{"compound": "orthorhombic AlBe2CuTe4", "space_group": "Pmn21", "method": "r2SCAN+rVV10", "density [g/cm³]": 5.19, "energy above competing phases [meV/atom]": 19, "cohesive energy [eV/atom]": 3.60}
{"compound": "MoTeO6", "space_group": "R-3", "system": "(01-12) surface, on: anion", "method": "r2SCAN+U", "adsorption energy of H on an anion [eV]": -1.01}
{"compound": "Ta3MoC4", "space_group": "Pm-3m", "method": "r2SCAN", "shear modulus [GPa]": 218, "Young's modulus [GPa]": 538}
{"compound": "monoclinic K4O5S", "space_group": "P21/m", "method": "r2SCAN+rVV10", "volume [Å³ per atom]": 19.0}
{"compound": "Ti3BeGe4Sb2", "space_group": "P4/nmm", "system": "(116) surface", "method": "r2SCAN", "surface energy [J/m²]": 1.07}
{"compound": "triclinic O14Rb3Rh3Sn4", "space_group": "P1", "method": "r2SCAN", "formation energy [eV per atom]": -1.59}
{"compound": "monoclinic In2O7Si2", "space_group": "P21/c", "method": "a search for surface states (r2SCAN)", "calculated part of the gap that surface states fill [eV]": 0.61, "calculated reach of filled surface states into the gap [eV]": 0.25, "calculated reach of empty surface states into the gap [eV]": 0.36}
{"compound": "orthorhombic GeHf2Te2", "space_group": "Pnma", "method": "r2SCAN+D4", "magnetic moment [μB per atom]": 0.00}
{"compound": "Lu6Nb3C8", "space_group": "P1", "method": "r2SCAN", "formation energy [eV per atom]": -0.63}
{"compound": "MgSiP2", "space_group": "Pna21", "method": "r2SCAN", "volume [Å³ per atom]": 20.9, "experiment": "MgSiP2 (I-42d): volume = 20.65 Å³/atom (diffraction)"}
{"compound": "monoclinic AgO4Rh2", "space_group": "P2/m", "method": "r2SCAN", "formation energy [eV per atom]": -0.71}
{"compound": "cubic Be8Cu3Rh5", "space_group": "Pm-3m", "method": "HSE06", "calculated band gap [eV]": 0.00}
{"compound": "hexagonal Ge3N8Si3", "space_group": "P-6", "method": "HSE06", "volume [Å³ per atom]": 11.3}
{"compound": "Li2Y3CoC3", "space_group": "P42/mmc", "method": "r2SCAN", "density [g/cm³]": 4.35, "energy above competing phases [meV/atom]": 162, "cohesive energy [eV/atom]": 4.95, "states at Fermi level [per eV per atom]": 0.07}
{"compound": "double perovskite Ca2LuO6Sb", "method": "r2SCAN", "shear modulus [GPa]": 88, "Young's modulus [GPa]": 222}
{"compound": "rhombohedral AlO3V", "space_group": "R3c", "method": "r2SCAN", "magnetic moment [μB per atom]": 0.40}
{"compound": "rhombohedral LaMgO6PbTa", "space_group": "R3", "method": "HSE06", "calculated least direct gap [eV]": 4.74, "calculated band gap with spin-orbit coupling [eV]": 4.43}
{"compound": "tetragonal La5NaS8", "space_group": "I-4", "method": "HSE06", "calculated least direct gap [eV]": 2.82}
{"compound": "OsC2O2I2", "space_group": "Pbca", "method": "r2SCAN+rVV10", "volume [Å³ per atom]": 23.8}
{"compound": "orthorhombic S2Si", "system": "aluminum replacing silicon (Al(Si))", "method": "the study of a defect (r2SCAN+rVV10, along one configuration coordinate)", "remark": "relaxed again to a volume 8% smaller than its try's", "room-temperature width of the acceptor's emission band [eV]": 0.17}
{"compound": "tetragonal InP2Tl", "space_group": "I-42d", "system": "(101)-oriented surface", "method": "the study of adsorption in HSE06 (starting from r2SCAN+rVV10's structures)", "adsorption energy of O by HSE06 [eV]": 0.18, "adsorption energy of S by HSE06 [eV]": -0.47, "adsorption energy of O less that of S by HSE06 [eV]": 0.65}
{"compound": "tetragonal Bi2IrO6", "space_group": "P42/mnm", "method": "r2SCAN", "density [g/cm³]": 9.25, "energy above competing phases [meV/atom]": 57, "cohesive energy [eV/atom]": 4.20, "states at Fermi level [per eV per atom]": 0.17}
{"compound": "orthorhombic AlIrY", "space_group": "Pnma", "system": "(210)-oriented surface", "method": "r2SCAN", "work function [eV]": 3.70}
{"compound": "orthorhombic IrMgNi", "space_group": "Cmcm", "method": "r2SCAN", "remark": "the magnetic order is undecided", "largest atomic moment [μB]": 0.27, "magnetisation [T]": 0.00, "size of the spin polarisation at Fermi level [%]": 0.00, "lead of parallel spins over the best other order [meV per magnetic atom]": -1}
{"compound": "tetragonal BaN4Ti4", "space_group": "P-42m", "method": "r2SCAN", "magnetic moment [μB per atom]": 0.00}
{"compound": "monoclinic Al2N4SiZn", "space_group": "Pc", "method": "r2SCAN", "calculated band gap [eV]": 4.16}
{"compound": "tetragonal SbSnTa6W5", "space_group": "P4mm", "method": "PBEsol", "bulk modulus [GPa]": 174}
{"compound": "monoclinic Ga2S8SrY9", "space_group": "P2/m", "system": "(101)-oriented surface", "method": "PBEsol", "work function [eV]": 2.45}
{"compound": "NbSbO5", "space_group": "Cc", "system": "(010) surface", "method": "r2SCAN", "ionization energy [eV]": 7.44}
{"compound": "AgMnSn6O16", "space_group": "Pmmm", "method": "r2SCAN", "formation energy [eV per atom]": -1.57}
{"compound": "tetragonal Ba7O32Ru8", "space_group": "P-4", "method": "r2SCAN", "bulk modulus [GPa]": 49}
{"compound": "rhombohedral Ba7CsIr12O38", "space_group": "R3", "method": "r2SCAN", "largest atomic moment [μB]": 0.47, "magnetisation [T]": 0.00, "size of the spin polarisation at Fermi level [%]": 0.00}